First-principles data

rock-salt GaP (Fm-3m); revPBE (remark: doubtful: it includes the strain energy of another functional's geometry); energy relative to the zinc blende structure: 433.2 meV/atom
ordered InP0.5Sb0.5 (R-3m, #166); LDA; formation energy: -0.02 eV per atom
Cd (Fm-3m, #225); r2SCAN; density of states within about 0.2 eV of the Fermi level: 0.368 states/eV per atom; mean Fermi velocity: 15.13 10⁵ m/s; elastic constant C11: 76.77 GPa; elastic constant C12: 40.02 GPa; elastic constant C44: -5.83 GPa
TiBiFe2O6 (R3, #146), pressurized to 3 GPa; PBE; net magnetic moment: 0.01 μB per atom
CuO (P4_2/mmc, #131); PET-OMat-S (machine-learned potential); volume: 11.1 Å³ per atom [measured: CuO (C2/c): volume = 9.85 Å³/atom (diffraction)]
Au; r2SCAN; elastic constant C44: 26.58 GPa; Poisson's ratio (Hill average): 0.442; longitudinal speed of sound in a polycrystal: 3.107 km/s; transverse speed of sound in a polycrystal: 1.004 km/s; elastic Debye temperature: 130.9 K [measured: C44 = 40 GPa (single crystal), Poisson's ratio = 0.42 (fcc, as drawn), longitudinal speed of sound = 3.24 km/s (polycrystal, 295 K), transverse speed of sound = 1200 m/s, or 1.2 km/s (293 K, hard drawn), Debye temperature = 165 K (fcc)]
normal spinel MgGa2O4; GFN1-xTB (tight binding); volume: 11.0 Å³ per atom
MgInAlO4 (Imma), -1% uniaxial strain along [001]; BLYP; volume: 12.0 Å³ per atom